DFT results

r2SCAN-L predicts that Pd5Bi (Cmme) (+2.25% uniaxial strain along [100]) has a calculated bandgap of 0.00 eV.
HSEsol gives a sheet of Hf2S3Se an EA of 5.01 eV.
DFT (r2SCAN) gives MgZrHg (P4/nmm, No. 129) an enthalpy of formation of -0.19 eV per atom.
rVV10 gives C4H5BrN2O (P-1) (at 2 GPa) a volume of 9.7 Å3/atom. Experiment gives C4H5BrN2O (P-1) at ambient pressure a volume of 11.53 Å³/atom (293 K, diffraction).
MACE-MPA-0 (machine-learned potential) gives La2Co2ZnCd (P-3m1) an enthalpy of formation of -0.05 eV per atom.
DFT-PBEsol gives V₃As₂ (P4/m, No. 83) (-3% biaxial strain in the (110) plane) a c lattice constant of 3.152 Å, a crystallographic density Dx of 7.391 g/cm³, an average distance from each atom to its closest neighbor of 2.422 Å, a smallest first-neighbour distance of arsenic of 2.365 Å, a first-shell As bond distance (max.) of 2.720 Å and a strain component in the direction normal to (110) of 2.462 %. Experimentally, unstrained V3As2 (P4/m) has a = 9.413, c = 3.336 Å (diffraction).
HSE06+D3(BJ) gives Zr3S2Se2Te2 (P3m1) (P3m1 order with 17% unlike pairs) a calculated bandgap of 0.00 eV.
LDA+U+SOC predicts that TiAlO₃ (R3m, No. 160) has a calculated bandgap of 1.63 eV.
DFT-PBEsol gives ZrRuFeSi (F-43m, No. 216) (remark: without LO-TO splitting) a maximum zone-center phonon frequency (no LO-TO splitting) of 278 1/cm.
DD-RSH-CAM predicts that CsICl6 (R-3) has a strong-absorption edge at α = 10 × 10⁴ cm⁻¹ of 4.523 eV, a reflectance at 589 nm of 12.03 %, an index of refraction n for 589 nm light of 2.062, an imaginary refractive index (589 nm) of 0.000, an index of refraction n for 193 nm light of 2.925 and an imaginary refractive index (193 nm) of 0.817.
hybrid DFT (HSE06) predicts that CaV2O6 (P4/mmm) has a calculated bandgap of 1.02 eV.
DFT-PBEsol predicts that La₃NdTe₄Cl₄ (P-1, No. 2) has a crystallographic density Dx of 6.199 g/cm³, an average distance from each atom to its closest neighbor of 3.057 Å, a lattice parameter along the a axis of 8.917 Å, a unit-cell edge length b of 8.929 Å and a c lattice constant of 9.300 Å.
r2SCAN+D3(BJ) predicts that ZrTi₂Se₆ (C2/m, No. 12) has an enthalpy of formation of -1.37 eV per atom.
HSE12s gives Sc₄ZrCd₅ (P4/mmm, No. 123) a volume of 22.1 Å3/atom.
DFT-PBEsol gives SrMnSb₂ (P4/nmm, No. 129) (+0.75% biaxial strain in the (001) plane) a volume of 26.5 Å3/atom.
hybrid DFT (HSE06) gives Sc₅Ag₄Al (P4/mmm, No. 123) (-0.75% biaxial strain in the (100) plane) a volume of 20.0 Å3/atom.
hybrid DFT (HSE06) gives potassium hexafluorogallate (I4/m, No. 87) (on the lattice of K3AlF6) an average distance from each atom to its closest neighbor of 2.109 Å and an average of the 6 shortest interatomic distances from the Ga site of 1.892 Å.
DFT-PBEsol gives FeCu₃ (I4/mmm, No. 139) (remark: without LO-TO splitting) a maximum zone-center phonon frequency (no LO-TO splitting) of 276 1/cm.
DFT-PBEsol predicts that CaCuAsF (P4/nmm, No. 129) (on the lattice of SrCuAsF) has a calculated bandgap of 0.00 eV.
hybrid DFT (HSE06) predicts that Mn₂CoPtNi₂ (P4mm, No. 99) has a DOS near EF (about ±0.2 eV) of 0.223 states/eV per atom, a DOS spin polarization near EF of -13.73 % and a maximum local spin moment of 3.871 μB.
PBEsol+DMFT predicts that CoLa₂MnO₆ (R-3, No. 148) has a calculated bandgap of 2.31 eV.
DFT (r2SCAN) gives AgInGa₅ (P4/mmm, No. 123) a volume of 19.8 Å3/atom.
DFT-PBEsol gives FeBiO₄ (I4₁/a, No. 88) a S-wave velocity of the polycrystalline material of 2.173 km s⁻¹ and an elastic Debye temperature θD of 315.8 K.
r2SCAN+SOC gives ZrIrSi (Pnma, No. 62) (on the lattice of NbIrSi) a DOS near EF (about ±0.4 eV) of 0.480 states/eV per atom.
PET-OMat-S (machine-learned potential) gives MoCo₆Ti₅ (Cmmm, No. 65) a volume of 13.3 Å3/atom.
DFT (r2SCAN) gives CaMgYTaO₆ (F-43m, No. 216) a volume of 12.0 Å3/atom.
BEEF-vdW gives Pu₂InGe (P4/mmm, No. 123) (remark: not the ground state) a volume of 25.0 Å3/atom.
r2SCAN+rVV10 gives C₁₂O₁₂Ru₄S₄ (I-43m, No. 217) (at 1.5 GPa) a volume of 14.5 Å3/atom.
SevenNet-0 (machine-learned potential) gives BaNiO₂ (P3₁21, No. 152) a G_VRH of 27.40 GPa, a Young's modulus E in the Hill approximation of 73.79 GPa, an elastic stiffness coefficient c11 of 106.9 GPa, an elastic stiffness coefficient c12 of 64.61 GPa, an elastic stiffness coefficient c13 of 64.01 GPa and an elastic stiffness coefficient c33 of 123.8 GPa.
MACE-MPA-0+D3(BJ) (machine-learned potential) predicts that MgAl2Se2S2 (C2) has a G_VRH of 21.80 GPa, a Young's modulus E in the Hill approximation of 56.93 GPa, a Poisson's ratio (Voigt–Reuss–Hill average) of 0.306, a vL (polycrystal) of 4.984 km s⁻¹, a S-wave velocity of the polycrystalline material of 2.636 km s⁻¹ and an elastic Debye temperature θD of 309.8 K.
DFT (r2SCAN) predicts that Ti₆CrCo₅ (Cmmm, No. 65) has a DOS near EF (about ±0.4 eV) of 0.596 states/eV per atom, a DOS spin polarization near EF of 46.72 %, a G_VRH of 85.63 GPa, a Young's modulus E in the Hill approximation of 218.2 GPa, a maximum local spin moment of 1.270 μB and a Poisson's ratio (Voigt–Reuss–Hill average) of 0.274.
DFT-PBEsol gives Mn2CoPt2Ni (P4mm) (remark: not the ground state) a S-wave velocity of the polycrystalline material of 2.466 km s⁻¹ and an elastic Debye temperature θD of 349.5 K.